DFT results

At the HISS level, a Sc-on-Y substitution in zircon-type yttrium vanadate (1 out of 6) shows a computed max. energy gap near E$_{F}$ of 5.240 eV and a computed gap between the highest occupied and lowest unoccupied levels of 5.240 eV. In experiments on undoped YVO4 (I41/amd), the optical gap is 3.7 eV (powder, 295 K, inflection point of the photoluminescence excitation edge).

According to HISS, MoGe5N8 in Pmna (far pair) (remark: doubtful) has a computed max. energy gap near E$_{F}$ of 1.558 eV.

At the rev-vdW-DF2 level, a Li-on-Mg substitution in pyrite-type magnesium dioxide (1 out of 16) shows a computed max. energy gap near E$_{F}$ of 3.825 eV and a computed gap between the highest occupied and lowest unoccupied levels of 0.000 eV. As measured, MgO2 (Pa-3) has an optical gap of 4.41 eV (nanostructure, UV-Vis absorption).

According to hybrid DFT (HSE06), a 2D slab of SiBiTe$_{3}$ has a computed max. energy gap near E$_{F}$ of 2.046 eV and a computed gap between the highest occupied and lowest unoccupied levels of 2.046 eV.

At the DD-PBE0 level, P substituting for N in Hf2N2O in I4/mmm (1 in 10) shows a computed max. energy gap near E$_{F}$ of 2.591 eV and a computed gap between the highest occupied and lowest unoccupied levels of 2.591 eV.

According to hybrid DFT (HSE06), a neutral vacant Cl site in a sheet of CaPb$_{2}$O$_{2}$Cl$_{2}$ (35-atom simulation cell) has a computed max. energy gap near E$_{F}$ of 2.612 eV, a computed gap between the highest occupied and lowest unoccupied levels of 1.079 eV, a net spin magnetization integrated over the cell of 1 Bohr magnetons and a largest single-site spin moment (m$_{max}$) of 0.096 Bohr magnetons.

According to DD-r²SCANH, a Se-on-O substitution (site 2 of 4) in monoclinic SrBi$_{2}$O$_{4}$ in C2/m, #12 (1 out of 16) has a computed max. energy gap near E$_{F}$ of 4.112 eV and a computed gap between the highest occupied and lowest unoccupied levels of 4.112 eV.

At the hybrid DFT (HSE06) level, a neutral Se self-interstitial in rhombohedral ordered MgSe$_{0.5}$Te$_{0.5}$ in R3m, #160 (52-atom simulation cell) shows a computed max. energy gap near E$_{F}$ of 2.716 eV and a computed gap between the highest occupied and lowest unoccupied levels of 2.716 eV.

At the DFT (r2SCAN) level, a neutral vacant Zn site (site 1 of 5) in rhombohedral Cd$_{2}$Zn$_{5}$S$_{7}$ in R3m, #160 (42-atom simulation cell) shows a computed max. energy gap near E$_{F}$ of 2.052 eV and a computed gap between the highest occupied and lowest unoccupied levels of 0.000 eV.

At the PBEsol+SOC level, WO3 in P4/nmm shows a computed max. energy gap near E$_{F}$ of 0.469 eV and a computed gap between the highest occupied and lowest unoccupied levels of 0.469 eV. When WO3 (phase not stated) is measured, the band gap is 2.7 eV (indirect, approximate).

At the HSE06@PBE level, triclinic ordered MgSi$_{0.5}$Ge$_{0.5}$O$_{3}$ in P1, #1 shows a computed max. energy gap near E$_{F}$ of 2.502 eV and a computed gap between the highest occupied and lowest unoccupied levels of 2.502 eV.

At the AM05+U level, a Re-on-Mo substitution (site 2 of 2) in β′-molybdic oxide in P2$_{1}$/c, #14 (1 out of 8) shows a computed max. energy gap near E$_{F}$ of 0.745 eV and a computed gap between the highest occupied and lowest unoccupied levels of 0.000 eV. As measured, undoped MoO3 (Pnma) has an optical gap of 3.05 eV (approximate).

At the evGW0@r²SCAN level, trigonal ordered Cs$_{0.5}$Rb$_{0.5}$CdP in P-3m1, #164 shows a computed max. energy gap near E$_{F}$ of 0.786 eV and a computed gap between the highest occupied and lowest unoccupied levels of 0.786 eV.

At the DFT (PBEsol) level, Zr substituting for Ti in Rb2Cu2TiS4 in P42/mcm (1 in 4) shows a computed max. energy gap near E$_{F}$ of 1.699 eV and a computed gap between the highest occupied and lowest unoccupied levels of 1.699 eV. As measured, undoped Rb2Cu2TiS4 (P42/mcm) has an optical gap of 2.19 eV (at an unstated temperature, from optical measurements).

At the HSE06+D3 level, trigonal ZrSn$_{3}$S$_{8}$ in P3m1, #156 shows a computed max. energy gap near E$_{F}$ of 1.921 eV and a computed gap between the highest occupied and lowest unoccupied levels of 1.921 eV.

According to r²SCAN0, a neutral Te interstitial in MgCd2Se2Te in P3m1 (24-atom cell) has a computed max. energy gap near E$_{F}$ of 2.615 eV and a computed gap between the highest occupied and lowest unoccupied levels of 2.615 eV.

At the hybrid DFT (HSE06) level, a Ti-on-As substitution (6-fold site) in monoclinic As$_{2}$Se$_{3}$ (arsenic(III) selenide) in C2/m, #12 (Ti doping level: 4.17%) shows a computed max. energy gap near E$_{F}$ of 0.957 eV. Experiment gives undoped As2Se3 (amorphous) an optical gap of 1.8 eV (bulk glass).

At the DFT (r2SCAN) level, a neutral vacant Al site (site 3 of 3) in monoclinic ordered Ga$_{0.25}$Al$_{0.75}$Sb in Cc, #9 (32-atom simulation cell) shows a computed max. energy gap near E$_{F}$ of 1.021 eV and a computed gap between the highest occupied and lowest unoccupied levels of 0.000 eV.

At the hybrid DFT (HSE06) level, In substituting for Zn in BaZnSe2 in P42/m (1 in 8) shows a computed max. energy gap near E$_{F}$ of 1.960 eV, a computed gap between the highest occupied and lowest unoccupied levels of 0.413 eV, a net spin magnetization integrated over the cell of 1 Bohr magnetons and a largest single-site spin moment (m$_{max}$) of 0.197 Bohr magnetons.

At the DFT (PBEsol) level, a neutral Li interstitial in MnB2TiO6 in R-3 (40-atom cell) shows a computed max. energy gap near E$_{F}$ of 0.944 eV and a computed gap between the highest occupied and lowest unoccupied levels of 0.000 eV.

According to evGW0@r²SCAN, Cu2CdGeTe4 in I-42m (remark: doubtful) has a computed max. energy gap near E$_{F}$ of 0.286 eV.

According to HISS, a Br-on-N substitution in orthorhombic Ge$_{2}$N$_{2}$O in Cmc2$_{1}$, #36 (1 out of 16) has a computed max. energy gap near E$_{F}$ of 3.084 eV and a computed gap between the highest occupied and lowest unoccupied levels of 3.084 eV.

At the DD-r²SCANH level, MgAl2O4 in Cmcm shows a computed max. energy gap near E$_{F}$ of 9.281 eV and a computed gap between the highest occupied and lowest unoccupied levels of 9.281 eV.

At the HSE12s level, a neutral Pt vacancy in ZrPtS3Se in P3m1 (24-atom cell) shows a computed max. energy gap near E$_{F}$ of 0.755 eV and a computed gap between the highest occupied and lowest unoccupied levels of 0.755 eV.